DFT results

| Crystal | Space group | System | Theory | Remark | Result | measured |
|---|---|---|---|---|---|---|
| Mn2CoSn | F-43m | +1% biaxial strain in the (111) plane | SCAN | doubtful: the run may have ended in a false, metastable or unconverged electronic or spin state | magnetic moment 2.26 Bohr magnetons per atom | unstrained Mn2CoSn (F-43m): saturation moment per atom = 0.745 μB (polycrystal, 5 K, SQUID) |
| Sc4P3S | Pm-3m | - | LAK | doubtful: it includes the strain energy of another functional's geometry | heat of formation -1.77 eV atom⁻¹ | - |
| rhombohedral S | R-3, no. 148 | under 2 GPa | HSE06+D3 | - | V/N 21.7 Å3/atom | S (R-3) at ambient pressure: volume = 24.10 Å³/atom (diffraction) |
| Zn3GaN4 | P-43m | - | PET-OMAD-S (machine-learned potential) | - | S-wave velocity of the polycrystalline material 2.558 km/s; Θ<sub>D</sub> (elastic) 380.7 K | - |
| rutile NbO<sub>2</sub> | P4<sub>2</sub>/mnm, no. 136 | - | PET-OMAD-S (machine-learned potential) | - | V/N 11.7 Å3/atom | NbO2 (I41/a): volume = 11.68 Å³/atom (diffraction) |
| K₂TiCl₆ | P3̄m1 | - | RS-DDH | - | theoretical minimum direct energy gap 4.562 eV | - |
| CaPbSSe | R3m | - | PBEsol | - | V/N 25.7 Å3/atom | - |
| BaHOCl | P6<sub>3</sub>mc, no. 186 | - | AFQMC | - | atomization energy per atom 4.425 eV atom⁻¹ | - |
| LiCu3 | Pmm2 | on the lattice of PdCu3 | rMS-RPBEl | - | theoretical band-gap energy 0.00 eV | - |
| SnAg<sub>2</sub>MgSSe<sub>3</sub> | Cm, no. 8 | - | PBEsol | - | wavenumber of the lowest-lying optical phonon at the Brillouin zone centre (negative if imaginary) 31.90 cm^-1 | - |
| CsCl-type AlRu | - | -4.5% uniaxial deformation along [111] | vdW-DF-cx | - | V/N 13.0 Å3/atom | unstrained AlRu (Pm-3m): volume = 13.39 Å³/atom (diffraction) |
| AuLaO<sub>2</sub> | R-3m, no. 166 | (0001) biaxial strain, ε = +1% | N12 | - | V/N 19.2 Å3/atom | - |
| TiMo<sub>2</sub>Si<sub>3</sub> | Amm2, no. 38 | +0.75% uniaxial deformation along [010] | r2SCAN | without LO-TO splitting | highest-frequency Γ mode without LO–TO splitting 399 cm^-1 | - |
| LaAl2C2 | P-3m1 | - | HSE06 | - | V/N 13.9 Å3/atom | - |
| Al<sub>2</sub>BaS<sub>2</sub>Se<sub>2</sub> | Cccm, no. 66 | - | HSE06 | - | heat of formation -1.58 eV atom⁻¹ | - |
| CdLiRbF<sub>6</sub> | P312, no. 149 | - | LDA | doubtful: it includes the strain energy of another functional's geometry | heat of formation -2.05 eV atom⁻¹ | - |
| SrCs<sub>2</sub>Cl<sub>4</sub> | I4/mmm, no. 139 | - | HSE06 | - | elastic stiffness c13 7.84 GPa; elastic stiffness c33 31.53 GPa; elastic stiffness c44 4.96 GPa; ν<sub>H</sub> 0.301; v<sub>L</sub> (polycrystal) 2.986 km/s; S-wave velocity of the polycrystalline material 1.595 km/s | - |
| Ti2WIn | P4/mmm | - | LDA (VWN) | - | DOS near E<sub>F</sub> (about ±0.2 eV) 0.679 states/eV per atom; average Fermi velocity 3.341 10⁵ m/s | - |
| GaAuHf | F-43m, no. 216 | - | PBEsol | doubtful | mean electronic dielectric constant ε<sub>∞</sub> 20.49; lattice thermal conductivity at room temperature, averaged over x, y and z 16.44 W/mK; lattice thermal conductivity (κ<sub>xx</sub> + κ<sub>yy</sub> + κ<sub>zz</sub>)/3 at room temperature with one isotope per element 16.57 W/mK; directionally averaged long-wavelength refractive index 4.527 | - |
| InPdNi<sub>2</sub> | P4/mmm, no. 123 | in the Ni<sub>2</sub>AuIn lattice | SCAN | - | magnetic moment 0.21 Bohr magnetons per atom | - |
| TaNa<sub>3</sub>SSe<sub>3</sub> | R3m, no. 160 | - | r2SCAN | - | V/N 44.1 Å3/atom | - |
| ordered GaP<sub>0.25</sub>As<sub>0.75</sub> | Pmm2, no. 25 | - | PET-OMat-S (machine-learned potential) | - | V/N 23.0 Å3/atom | - |
| CoFeTiSi | F-43m, no. 216 | (001) biaxial strain, ε = +0.75% | PBEsol | - | magnetic moment 0.25 Bohr magnetons per atom | unstrained CoFeTiSi (F-43m): saturation moment per atom = 0.3108 μB (magnetometry) |
| zabuyelite (Li<sub>2</sub>CO<sub>3</sub>) | - | - | PBEsol | - | V/N 9.7 Å3/atom | volume = 9.88 Å³/atom (diffraction) |
| Ga2SnSi3O11 | P1 | - | HSE06+D3(BJ) | - | theoretical minimum direct energy gap 4.632 eV; Voigt–Reuss–Hill shear modulus 31.74 GPa; aggregate Young's modulus Y (VRH) 78.49 GPa; ν<sub>H</sub> 0.236 | - |
| AgRbTe | P6<sub>3</sub>/mmc, no. 194 | - | MN15 | - | theoretical minimum direct energy gap 2.254 eV | - |
| ordered Ca<sub>2</sub>Al<sub>0.5</sub>Ga<sub>1.5</sub>O<sub>5</sub> | Fmm2, no. 42 | - | r2SCAN | - | heat of formation -2.78 eV atom⁻¹ | - |
| MgAu₂SiTe₄ | I4̄2m | - | HSE06 | - | theoretical minimum direct energy gap 0.700 eV | - |
| BaSnF6 | R-3m | +2% uniaxial strain along [11-20] | r2SCAN-L | - | V/N 15.2 Å3/atom | - |
| YLu3Co4C4 | I-42m | - | BEEF-vdW | - | heat of formation -0.34 eV atom⁻¹ | - |
| In<sub>2</sub>AgAsS<sub>2</sub> | I-4m2, no. 119 | under 2 GPa | PBEsol | - | wavenumber of the lowest-lying optical phonon at the Brillouin zone centre (negative if imaginary) 32.09 cm^-1 | - |
| Cu<sub>2</sub>Ni<sub>3</sub>La | P6/mmm, no. 191 | - | PBEsol | - | heat of formation -0.24 eV atom⁻¹ | formation enthalpy = -128.3 kJ/mol (298 K) |